Computed values

LaSc$_{2}$N (R$\bar{3}$m, #166)
functional: hybrid DFT (HSE06)
electronic density of states near the Fermi level (within about 0.2 eV): 0.929 states/eV per atom
average electron speed at the Fermi level: 3.425 10⁵ m/s
G$_{VRH}$: 23.52 GPa
Hill-averaged Young's modulus: 63.12 GPa
elastic stiffness constant C$_{11}$: 154.3 GPa
elastic stiffness constant C$_{12}$: 49.94 GPa

ordered Mg$_{0.25}$Hg$_{0.25}$Zn$_{0.5}$Se (R3m, #160)
functional: PET-OMat-S (machine-learned potential)
bulk modulus B: 48 GPa

CoAlGe (P4/nmm, #129)
functional: hybrid DFT (HSE06)
average volume per atom: 14.2 Å³/atom

MgGaP (P4/nmm, #129)
functional: PBEsol+D3(BJ)
computed band gap: 0.00 eV

PdSe$_{2}$Br$_{2}$Cl$_{4}$ (P$\bar{1}$, #2)
functional: r2SCAN+D3(BJ)
min. optical phonon freq. at Γ (imag. as negative): 38.45 cm-1

Rb$_{2}$LiIrCl$_{6}$ (I4/m, #87)
functional: DFT (PBEsol)
computed min. direct gap: 1.346 eV

WHfS4 (P-6m2)
functional: rVV10
electronic density of states near the Fermi level (within about 0.2 eV): 0.231 states/eV per atom

Ba2Tl2O5 (Ima2), -1.2% biaxial strain in the (001) plane
functional: DFT (PBEsol)
average volume per atom: 17.8 Å³/atom
experimental value: unstrained Ba2Tl2O5 (Pnma): volume = 18.17 Å³/atom (diffraction)

B2 NiMn, +3% uniaxial strain along [111]
functional: HISS
average volume per atom: 13.3 Å³/atom
experimental value: unstrained NiMn (Pm-3m): volume = 13.23 Å³/atom (diffraction)

PbLaLiSeTe$_{2}$ (Cmcm, #63)
functional: MACE-MPA-0 (machine-learned potential)
remark: without LO-TO splitting
highest Γ-point phonon frequency: 325 cm-1

HfZr$_{3}$CN$_{3}$ (Pmm2, #25)
functional: DFT (r2SCAN)
remark: doubtful: the k-mesh, or the interpolation on it, may be too coarse
electronic density of states near the Fermi level (within about 0.2 eV): 0.300 states/eV per atom

ZnC$_{4}$H$_{4}$Se$_{4}$ (C2, #5)
functional: DFT (r2SCAN)
mean electronic dielectric constant ε$_{∞}$: 4.022
long-wavelength index of refraction (isotropic average): 2.006

CsScSe$_{2}$ (P$\bar{3}$m1, #164)
functional: DFT (r2SCAN)
computed band gap: 1.76 eV

PtAg (P$\bar{3}$m1, #164), on the lattice of AuAg
functional: DFT (PBEsol)
room-temperature resistivity: 12.6 micro-ohm cm

NbVN$_{2}$ (Imm2, #44), +2.4% uniaxial strain along [001], other dimensions held
functional: hybrid DFT (HSE06)
computed band gap: 0.00 eV

LaNiAl$_{4}$Ge$_{2}$ (R$\bar{3}$m, #166), +2% biaxial strain in the (0001) plane, other dimensions held
functional: DFT (r2SCAN)
computed band gap: 0.00 eV

ScPdCdZn (F$\bar{4}$3m, #216)
functional: MACE-MPA-0 (machine-learned potential)
min. optical phonon freq. at Γ (imag. as negative): 70.93 cm-1

Cs$_{2}$KCl$_{3}$ (P$\bar{3}$m1, #164)
functional: HSE03
computed min. direct gap: 5.898 eV

MgZr$_{3}$N (Pm$\bar{3}$m, #221)
functional: SevenNet-0 (machine-learned potential)
remark: without LO-TO splitting
highest Γ-point phonon frequency: 454 cm-1

GaAl$_{2}$N$_{3}$ (Immm, #71)
functional: DFT (r2SCAN)
bulk modulus B: 267 GPa

GaAl$_{3}$N$_{3}$As (Pm, #6), +1.6% uniaxial strain along [100], other dimensions held
functional: DFT (r2SCAN)
electronic density of states near the Fermi level (within about 0.2 eV): 0.050 states/eV per atom
strain-induced change in total energy: 2.991 meV/atom
stress along the uniaxial loading direction (positive for tension): 4.527 GPa

Cu$_{2}$SnTe$_{3}$ (Imm2, #44), +3% biaxial strain in the (010) plane
functional: hybrid DFT (HSE06)
remark: doubtful
computed min. direct gap: 0.236 eV

Hf$_{2}$S (P6$_{3}$/mmc, #194), +2.4% uniaxial strain along [11-20]
functional: optPBE-vdW
electronic density of states near the Fermi level (within about 0.2 eV): 0.463 states/eV per atom
strain-induced change in total energy: 4.828 meV/atom
stress along the uniaxial loading direction (positive for tension): 3.194 GPa

NaGeO6I (P312), -3% biaxial strain in the (0001) plane, other dimensions held
functional: DFT (PBEsol)
remark: without LO-TO splitting
highest Γ-point phonon frequency: 720 cm-1